DFT results

When TiV47Ga15BC16 (Pmm2) (non-spin-polarized) is calculated with DFT (r2SCAN), the cell volume per atom is 11.9 Å3/atom.
We ran r2SCAN+U on Mn2InSbO6 (R3) and found that its cell volume per atom is 12.1 Å3/atom.
We ran DFT (r2SCAN) on Y2Be2SiO7 (P21) and found that its cell volume per atom is 10.7 Å3/atom. Experiment gives Y2Be2SiO7 (P-421m) a volume of 10.50 Å³/atom (diffraction).
We ran r2SCAN+D4 on Ti4Sb7Se17 (P1) and found that its cell volume per atom is 27.5 Å3/atom.
We ran r2SCAN+rVV10 on NaSr2NiCl3 (P4/mmm) and found that its cell volume per atom is 27.9 Å3/atom.
When Hf5Ge3Si (P63/mcm) is calculated with DFT (r2SCAN), the cell volume per atom is 18.1 Å3/atom.
When Pt2BiSb3 (R-3) is calculated with DFT (r2SCAN), the cell volume per atom is 23.6 Å3/atom.
When CsCu8 (P-3m1) is calculated with r2SCAN+rVV10, the cell volume per atom is 21.0 Å3/atom.
We ran DFT (PBEsol) on Tl2Cu5Te5 (Cmcm) and found that its cell volume per atom is 23.7 Å3/atom.
We ran DFT (r2SCAN) on ThOs2P2 (P3221) and found that its cell volume per atom is 18.0 Å3/atom.
We ran r2SCAN+rVV10 on Rb2NaVSe4 (Fddd) and found that its cell volume per atom is 32.8 Å3/atom.
When silver subfluoride (Ag2F) (P-3m1) is calculated with DFT (r2SCAN), the cell volume per atom is 14.8 Å3/atom. Experimentally, it has a volume of 14.56 Å³/atom (diffraction).